DFT results

We ran r2SCAN meta-GGA on CuFe7 [Fm-3m] and found that its heat of formation is 0.1 eV/atom.
When Bi2O5S [P1] (at p = 7.5 GPa) is calculated with HSE06 hybrid DFT, the maximum first-shell bond length around sulfur is 1.518 Å and the volume change is -12.02 %.
When RbTe [P-62m] (at p = 0.5 GPa) is calculated with HSE06 hybrid DFT, the calculated bandgap is 1.2 eV.
We ran DFT-LDA on CaCdO2 [P4/mmm] and found that its calculated bandgap is 0.3 eV. Experiment gives Cd0.5Ca0.5O (alloy, Fm-3m) an optical gap of 2.83 eV.
We ran MEAM (force field) on Co7Mn [P-6m2] and found that its Hill shear modulus is 77.81 GPa, its polycrystalline Young's modulus (Hill) is 205.7 GPa, its C11 is 306.6 GPa, its C12 is 144.7 GPa, its C13 is 128.2 GPa and its C33 is 318.9 GPa.
We ran DFT (PBEsol) on CdGa2O4 [P-42m] and found that its wavenumber of the lowest-lying optical phonon at the Brillouin zone centre (negative if imaginary) is 84.62 cm-1, its mean electronic dielectric constant ε∞ is 4.016 and its orientationally averaged refractive index in the long-wavelength limit is 2.004.
When Cu10Ni5Pt [Cmmm] is calculated with vdW-DF, the calculated bandgap is 0.0 eV.
When AlLaO6Pt [P312] ((10-10) plane strained biaxially by -3%) is calculated with BLYP, the average volume per atom is 13 Å^3/atom.